Simulation summary

Se in P3121, +4.5% biaxial strain in the (0001) plane, other dimensions held
functional: HSE06@PBE
computed minimum vertical band gap: 1.399 eV
experiment: unstrained Se (P3221): smallest direct gap = 1.95 eV (at an unstated temperature)